Q: What does DFT-r2SCAN give for Ruddlesden–Popper NaPrTiO4?
A: The volume is 13 Å³/atom.

Q: What does DFT-r2SCAN give for LuGaO3 (P6_3/mmc, #194)?
A: The volume is 12 Å³/atom.

Q: What does r2SCAN+rVV10 give for PrInTe2 (R-3m, #166)?
A: The volume is 35 Å³/atom.

Task: estimate the DFT-r2SCAN result for CeAuAl3 (I4mm).
Answer: volume 20 Å³/atom

Q: What does DFT-r2SCAN give for NiHf15O32 (P1, #1)?
A: The volume is 11 Å³/atom.

Task: estimate the r2SCAN+rVV10 result for MgBe2Se3 (Cmc2_1, #36).
Answer: volume 20 Å³/atom

Q: What does DFT-r2SCAN give for K2AgVS4 (Fddd, #70)?
A: The volume is 26 Å³/atom.
When it is measured, the volume is 26.18 Å³/atom (diffraction).

Q: What does DFT-r2SCAN give for Li2SiOS2 (Cmc2_1, #36)?
A: The volume is 17 Å³/atom.

Task: estimate the DFT-r2SCAN result for Sc5MgCo4 (P4/mmm, #123).
Answer: volume 17 Å³/atom

Task: estimate the DFT-r2SCAN result for LiSr2Ge2 (C2/m, #12).
Answer: volume 26 Å³/atom

Task: estimate the DFT-r2SCAN result for Ti8C5 (R-3m, #166).
Answer: volume 12 Å³/atom

Task: estimate the HSEsol result for GaAlSb2 (R3m, #160).
Answer: volume 28 Å³/atom

Task: estimate the DFT-r2SCAN result for TiVTc2 (Fm-3m, #225).
Answer: volume 14 Å³/atom

Q: What does r2SCAN+rVV10 give for LiLa2Ge3 (Fmmm)?
A: The volume is 23 Å³/atom.

Q: What does DFT-r2SCAN give for PtGa26As27 (F-43m, #216)?
A: The volume is 23 Å³/atom.

Task: estimate the DFT-HSE06 result for foordite (SnNb2O6).
Answer: volume 13 Å³/atom
As measured, SnNb2O6 (C2/c) has a volume of 12.87 Å³/atom (diffraction).

Task: estimate the vdW-DF3-opt2 result for TiSe5 (Cmcm, #63).
Answer: volume 24 Å³/atom

Task: estimate the r2SCAN+rVV10 result for NaInTe2 (I4/mcm, #140).
Answer: volume 31 Å³/atom
Measurements on it find a volume of 31.53 Å³/atom (diffraction).

Task: estimate the DFT-r2SCAN result for Na2Au (I4/mcm, #140).
Answer: volume 25 Å³/atom
When it is measured, the volume is 25.31 Å³/atom (diffraction).

Q: What does r2SCAN+rVV10 give for RbPr2Te3 (P-3m1, #164)?
A: The volume is 37 Å³/atom.

Q: What does r2SCAN+rVV10 give for chalcopyrite LiInTe2 (I-42d) (no spin)?
A: The volume is 33 Å³/atom.

Task: estimate the DFT-r2SCAN result for Y7RhPd40Sn8 (I4/mmm, #139).
Answer: volume 18 Å³/atom

Q: What does DFT-r2SCAN give for Na2Sc3Te6 (C2/m, #12)?
A: The volume is 31 Å³/atom.

Q: What does r2SCAN+rVV10 give for Ba5Bi3O (I4/mcm)?
A: The volume is 38 Å³/atom.

Task: estimate the DFT-r2SCAN result for PdRh2Te6 (C2/m, #12).
Answer: volume 25 Å³/atom

Task: estimate the DFT-r2SCAN result for CuZnPdO4 (Imma).
Answer: volume 11 Å³/atom

Q: What does DFT-HSE06 give for Ca2Ti3O8 (C2/m, #12)?
A: The volume is 12 Å³/atom.

Task: estimate the DFT-r2SCAN result for Rh5Ga6 (Immm, #71).
Answer: volume 14 Å³/atom

Q: What does DFT-r2SCAN give for CrB-type LaGa (Cmcm)?
A: The volume is 28 Å³/atom.

Task: estimate the DFT-r2SCAN result for Ba2VN3 (Cmce, #64).
Answer: volume 18 Å³/atom

Task: estimate the r2SCAN+rVV10 result for xenotime-type ScAsO4.
Answer: volume 11 Å³/atom

Task: estimate the DFT-r2SCAN result for Cu4O(PO4)2 (P-1, #2).
Answer: volume 11 Å³/atom
When it is measured, the volume is 11.21 Å³/atom (diffraction).